DFT results

LAK gives Sc5Sn3 in P6_3/mcm a magnetic moment of 0.00 Bohr magnetons per atom.
When MnV2O4 (Fd-3m) is measured, the saturation moment per atom is 0.3 μB (spinel). B3LYP gives vuorelainenite (MnV2O4) a magnetic moment of 0.43 Bohr magnetons per atom.
r2SCAN+rVV10 predicts that VCo3 in P63/mmc has a magnetic moment of 0.47 Bohr magnetons per atom.
Experimentally, CrPt3 (Pm-3m) has a saturation moment per atom of 0.545 μB (Cu3Au type, 0 K, ordered state). HSEsol gives L12 CrPt3 in Pm-3m (remark: in its own antiferromagnetic order) a magnetic moment of 0.00 Bohr magnetons per atom.
revPBE+D3 gives Ba2GdInSe5 in Cmc2_1 (remark: in its own antiferromagnetic order) a magnetic moment of 0.00 Bohr magnetons per atom.
When Fe2MnSi (Fm-3m) is measured, the saturation moment per atom is 0.583 μB (L2_1). optB86b-vdW gives Fe2MnSi in Fm-3m (remark: in its own antiferromagnetic order) a magnetic moment of 0.00 Bohr magnetons per atom.
revPBE predicts that uranium trialuminide (UAl3) in Pm-3m (remark: in its own antiferromagnetic order) has a magnetic moment of 0.00 Bohr magnetons per atom.
r2SCANh gives A15 Nb3Pb in Pm-3n a magnetic moment of 0.18 Bohr magnetons per atom.
r2SCAN+D3 predicts that Heusler Pd2HfIn has a magnetic moment of 0.00 Bohr magnetons per atom.
BEEF-vdW predicts that L12 ThRh3 has a magnetic moment of 0.00 Bohr magnetons per atom.
revPBE predicts that cerium tetraboride (CeB4) in P4/mbm has a magnetic moment of 0.00 Bohr magnetons per atom.
DFT-PBEsol predicts that Heusler Ru2MnSi in Fm-3m (remark: in its own antiferromagnetic order) has a magnetic moment of 0.00 Bohr magnetons per atom.
HSE06+D3 predicts that kamiokite (Fe2Mo3O8) (remark: D3 may have made this false; in its own antiferromagnetic order) has a magnetic moment of 0.00 Bohr magnetons per atom.
BLYP gives francisite (BiCu3O2(SeO3)2Cl) (remark: in its own antiferromagnetic order) a magnetic moment of 0.00 Bohr magnetons per atom.
Measurements on PbFe12O19 (P63/mmc) find a saturation moment per atom of 0.581 μB (M-type hexagonal ferrite (magnetoplumbite), 0 K). PBE+D3 predicts that lead hexaferrite (PbFe12O19) in P6_3/mmc (remark: D3 may have made this false) has a magnetic moment of 0.62 Bohr magnetons per atom.
As measured, MnAs (P63/mmc) has a saturation moment per atom of 1.7 μB (hexagonal NiAs-type, single crystal, 0 K, magnetization). LAK gives alpha-manganese monoarsenide in P6_3/mmc a magnetic moment of 1.95 Bohr magnetons per atom.
r2SCAN+rVV10 gives zircon-type europium(III) vanadate a magnetic moment of 1.00 Bohr magnetons per atom.
As measured, Tb (P63/mmc) has a saturation moment per atom of 9.34 μB (extrapolated to 0 K). DFT-PBE gives α-elemental terbium (remark: 4f moments left out) a magnetic moment of 0.00 Bohr magnetons per atom.
Experimentally, Cu2MnAl (Fm-3m) has a saturation moment per atom of 0.95 μB (moment per Mn). B3LYP predicts that L21 Cu2MnAl has a magnetic moment of 0.91 Bohr magnetons per atom.
DFT-r2SCAN predicts that Cr2GaC in P63/mmc (remark: in its own antiferromagnetic order) has a magnetic moment of 0.00 Bohr magnetons per atom.
LAK predicts that HfAu2 in I4/mmm has a magnetic moment of 0.07 Bohr magnetons per atom.
DFT-PBE predicts that monoclinic tungsten(IV) oxide in P2_1/c has a magnetic moment of 0.00 Bohr magnetons per atom.
In experiments on GdIr2 (Fd-3m), the net moment is 2.33 μB/atom (roughly, by magnetic measurements). vdW-DF-cx predicts that C15 GdIr2 has a magnetic moment of 2.34 Bohr magnetons per atom.
HSE06+D3 gives green phase BaDy2CuO5 (remark: in its own antiferromagnetic order; 4f moments left out) a magnetic moment of 0.00 Bohr magnetons per atom.
Experimentally, Ni3Al (Pm-3m) has a saturation moment per atom of 0.0575 μB (L12). r2SCAN+D3 gives gamma′-Ni3Al in Pm-3m a magnetic moment of 0.22 Bohr magnetons per atom.
In experiments on Fe (Im-3m), the saturation moment per atom is 2.2 μB (bcc). rev-vdW-DF2 gives bcc elemental iron a magnetic moment of 2.15 Bohr magnetons per atom.
MS2 predicts that A15 triniobium germanide in Pm-3n has a magnetic moment of 0.00 Bohr magnetons per atom.
rev-vdW-DF2 predicts that Gd5Si3 in P6_3/mcm has a magnetic moment of 4.61 Bohr magnetons per atom.
MS2 gives Sm2Mn3Sb4S12 in C2/m (remark: in its own antiferromagnetic order; 4f moments left out) a magnetic moment of 0.00 Bohr magnetons per atom.
PBE0 gives half-Heusler TiNiSb (remark: in its own antiferromagnetic order) a magnetic moment of 0.00 Bohr magnetons per atom.
Measurements on YTiO3 (Pnma) find a saturation moment per atom of 0.168 μB (orthorhombic GdFeO3-type perovskite, single crystal, 5 K, SQUID magnetometry). DFT (LDA) predicts that perovskite YTiO3 in Pnma (remark: in its own antiferromagnetic order) has a magnetic moment of 0.00 Bohr magnetons per atom.
revTPSS gives chromic fluoride (CrF3) in R-3c (remark: in its own antiferromagnetic order) a magnetic moment of 0.00 Bohr magnetons per atom.